Al1 Ga5 Sb6 (P3m1) by GGA-PBE -> mean atomic volume 30 A^3/atom
In2 N5 Sc2 Y1 (Imm2), -2% (001) biaxial strain by r²SCAN -> longest Sc–X distance (X = first-shell neighbor) 2.294 angstrom, lattice strain perpendicular to the (001) planes 1.193 %
AgV2Sb3 (P-4m2) by r²SCAN -> E_f 0.0 eV/atom
In3GaSe2S2 (P3m1), -1% biaxial strain in the (0001) plane by PET-OMat-S+D3(BJ) (machine-learned potential) -> mean atomic volume 26 A^3/atom
Co1 Nb1 O4 (Cmmm), at p = 15 GPa by r²SCAN -> density of states within about 0.2 eV of the Fermi energy 0.140 states/eV per atom
Mg1 O3 Ti1 (P4mm) by DFT-LDA -> E_f -3.1 eV/atom; vs experiment: Mg1 O3 Ti1 (R-3): formation enthalpy -1570 kJ/mol (298 K, Kubaschewski's thermochemical tables)
Ga7N2P3As2 (Cm) by DFT-LDA -> E_f -0.3 eV/atom
Ge1 O4 Sn1 (Pmn2_1) by MACE-MPA-0+D3(BJ) (machine-learned potential) -> E_f -1.9 eV/atom
O9 Pb3 Ti2 Zr1 (Pmm2) by PET-OMat-S+D3(BJ) (machine-learned potential) -> mean atomic volume 14 A^3/atom
NaMgF3 (Cmcm), started as Cmcm by r²SCAN -> mean atomic volume 11 A^3/atom; vs experiment: NaMgF3 (Pnma): volume 11.29 Å³/atom (diffraction)
Al6 Cu2 Mn3 Ni1 (P2/m), at p = 6 GPa by GGA-PBEsol -> magnetization M 0.5 μB per atom
C1 Hf2 N3 Si1 Ti3 (Imm2) by GGA-PBE -> mean atomic volume 13 A^3/atom